Measurements on unstrained WS2 (R3m) find a volume of 17.74 Å³/atom (diffraction). rhombohedral WS2 (under uniaxial strain of -1.2% in the [1-100] direction) was studied in rev-vdW-DF2, where its volume equals 17.9 Å³/atom.
Within vdW-DF-cx, W2IrPt in Cmmm is found to have a volume of 14.9 Å³/atom.
Within r2SCAN+SOC, hR24-WB3 in R-3m is found to have a volume of 9.1 Å³/atom.
AuNCO in #148 (under 4 GPa) was studied in PBEsol, where its volume equals 15.6 Å³/atom.
Zn4PbSSe4 in #119 was studied in PET-OMAD-S+D3(BJ) (machine-learned potential), where its volume equals 23.5 Å³/atom.
In experiments on RbIO3 (Pm-3m), the volume is 18.47 Å³/atom (diffraction). Within PBEsol, RbIO3 in #31 is found to have a volume of 18.0 Å³/atom.
CdSr2O3 in #71 was studied in PBEsol, where its volume equals 15.4 Å³/atom.
Experimentally, PbTiO3 (P4mm) has a volume of 12.62 Å³/atom (298 K, diffraction). tetragonal PbTiO3 in P4mm was studied in HSE06, where its volume equals 13.6 Å³/atom.
Y4N2Br3Cl3 in #8 was studied in LDA, where its volume equals 22.4 Å³/atom.
As measured, unstrained TiSi2 (Fddd) has a volume of 14.14 Å³/atom (diffraction). C54 TiSi2 in #70 (-1.2% isotropic strain within the (001) plane) was studied in r2SCAN, where its volume equals 13.7 Å³/atom.
Within r2SCAN, Ta2VMnCo2 in C2/m (remark: doubtful) is found to have a volume of 13.4 Å³/atom.
InZrSe in #129 was studied in SCAN+rVV10, where its volume equals 21.5 Å³/atom.
In3MgBa2 in #8 (+1.5% isotropic strain within the (001) plane) was studied in SevenNet-l3i5 (machine-learned potential), where its volume equals 34.1 Å³/atom.
Within LDA, Cd2La in #191 is found to have a volume of 24.9 Å³/atom.
Within HSE06+D3, HfS2 in R-3m (-1% uniaxial strain along [0001]) is found to have a volume of 23.0 Å³/atom.
Ca3BaSi8 in #155 was studied in PBEsol, where its volume equals 21.9 Å³/atom.
Within r2SCAN+SOC, ZnLiCsF6 in #149 is found to have a volume of 16.4 Å³/atom.
Sn5Si3 in #6 was studied in HSE06, where its volume equals 28.9 Å³/atom.
Within PBEsol, VGaO4 in #82 (under 6 GPa) is found to have a volume of 12.6 Å³/atom.
Experiment gives CuGaS2 (I-42d) a volume of 18.75 Å³/atom (diffraction). Within HSE06, chalcopyrite CuGaS2 in I-42d is found to have a volume of 18.9 Å³/atom.
Within BEEF-vdW, MoWS2Se2 in #187 is found to have a volume of 20.9 Å³/atom.
Within PET-OMAD-S (machine-learned potential), Ir6MoV in #225 is found to have a volume of 13.9 Å³/atom.
Nb6CN2 in #162 was studied in LDA, where its volume equals 13.4 Å³/atom.
Experiment gives unstrained V2Mg2O7 (P-1) a volume of 12.13 Å³/atom (diffraction). Within LDA, V2Mg2O7 in #12 (-1.5% isotropic strain within the (100) plane) is found to have a volume of 11.6 Å³/atom.
TaRhCoZn in I-4m2 (at 5 GPa) was studied in r2SCAN, where its volume equals 13.3 Å³/atom.
Within TPSS, BaCs2H4 in #139 is found to have a volume of 30.1 Å³/atom.
Within PBEsol, InCu2PdCo in #156 (remark: not the ground state) is found to have a volume of 14.7 Å³/atom.
Within OFR2, CdLa3O in Pm-3m is found to have a volume of 25.4 Å³/atom.
Within MACE-MPA-0 (machine-learned potential), W3MnB8 in #69 (remark: not the ground state) is found to have a volume of 8.5 Å³/atom.
Within PBEsol, La4Ag3Zn in P4/mmm is found to have a volume of 26.1 Å³/atom.
Within r2SCAN, Ta2W3 in R-3m is found to have a volume of 16.6 Å³/atom.
Within LDA, BiCdSbF8 in #8 (remark: doubtful: it relaxed to a cell whose proportions differ from the given one's by over 8%) is found to have a volume of 13.6 Å³/atom.